Pd2Al in Pnma by EAM (force field) (remark: doubtful: it relaxed to a cell whose proportions differ from the given one's by over 8%) => volume per atom 15.3 Å³/atom
Cu2Sb-type MnAlGe in P4/nmm by DFT (PBE) => volume per atom 14.9 Å³/atom [expt.: volume = 15.15 Å³/atom (diffraction)]
Cs2MgAsI in Cc by PET-OMAD-S (machine-learned potential) => volume per atom 41.9 Å³/atom
Fe4CoPt5 in P4/mmm by DFT (PBEsol) => volume per atom 13.3 Å³/atom
ZnO in F-43m by DFT (r2SCAN) => volume per atom 11.8 Å³/atom [expt.: ZnO (P63mc): volume = 11.90 Å³/atom (298 K, diffraction)]
NbMo in Pm-3m by PET-OMat-S (machine-learned potential) => volume per atom 16.9 Å³/atom
La2ScAlO6 in R-3 by DFT (r2SCAN) => volume per atom 12.1 Å³/atom
ordered Sc0.6In0.4N in Immm by DFT (PBEsol) => volume per atom 11.7 Å³/atom
Cu2MnSn in Ama2 by DFT (PBEsol) (remark: not the ground state) => volume per atom 14.0 Å³/atom [expt.: Cu2MnSn (Fm-3m): volume = 14.72 Å³/atom (diffraction)]
Ba2YTaO6 in Fm-3m by SevenNet-l3i5 (machine-learned potential) => volume per atom 15.6 Å³/atom
ordered BiSeI0.5Br0.5 in Pmn21 by DFT (PBEsol) => volume per atom 30.7 Å³/atom
CoCu in C2/m by DFT (PBE) => volume per atom 11.5 Å³/atom
Y6FeCu3 in P-6 by DFT (PBEsol) => volume per atom 22.6 Å³/atom
ordered Hf2ZrAl0.25Ga0.75 in Fmm2 by DFT (r2SCAN) => volume per atom 20.6 Å³/atom
C40 TaSi2 by DFT (PBE) => volume per atom 14.7 Å³/atom [expt.: volume = 14.47 Å³/atom (diffraction)]
rutile GeO2 in P42/mnm by DFT (PBE) => volume per atom 9.6 Å³/atom [expt.: volume = 9.23 Å³/atom (diffraction)]
ordered Si0.5Ge0.5O2 in C2221 by DFT (PBEsol) => volume per atom 14.6 Å³/atom
SiMoN2H4 in Amm2 by DFT (LDA) => volume per atom 9.9 Å³/atom
CaGa2Sb2 in R-3m by DFT (PBE) => volume per atom 28.8 Å³/atom
MnP-type CrP in Pnma by PET-OMat-S (machine-learned potential) => volume per atom 12.2 Å³/atom [expt.: volume = 12.47 Å³/atom (diffraction)]
Ca3Ag3As2P in P-62m by SevenNet-0 (machine-learned potential) => volume per atom 21.3 Å³/atom
ordered Rb0.5K0.5HInBP2O9 in P1 by SevenNet-l3i5 (machine-learned potential) => volume per atom 12.8 Å³/atom
LiSrAl3P4 in P-43m by PBE+D3 => volume per atom 22.4 Å³/atom
ordered Ge0.25Si0.75 in Cmcm by DFT (PBEsol) => volume per atom 20.6 Å³/atom
CdCuSe2 in R3m by DFT (PBEsol) => volume per atom 23.4 Å³/atom
Ca2CuO2Cl2 in I4/mmm by MACE-MPA-0 (machine-learned potential) => volume per atom 16.9 Å³/atom [expt.: volume = 15.99 Å³/atom (diffraction)]
ordered Mo2.5W0.5Re in P-4m2 by SevenNet-0 (machine-learned potential) => volume per atom 15.9 Å³/atom
BaHg in R-3m by SevenNet-l3i5 (machine-learned potential) => volume per atom 37.6 Å³/atom
rock-salt SrS in Fm-3m by DFT (PBEsol) => volume per atom 26.7 Å³/atom [expt.: volume = 27.26 Å³/atom (diffraction)]
ordered WGe0.5Si1.5 in Amm2 by DFT (PBEsol) => volume per atom 13.8 Å³/atom
K2Zn2O3 in P21/c by PBE+D3(BJ) => volume per atom 15.2 Å³/atom
CdHg4Se4Te in Imm2 by PET-MAD-S 1.6+D3(BJ) (machine-learned potential) => volume per atom 30.2 Å³/atom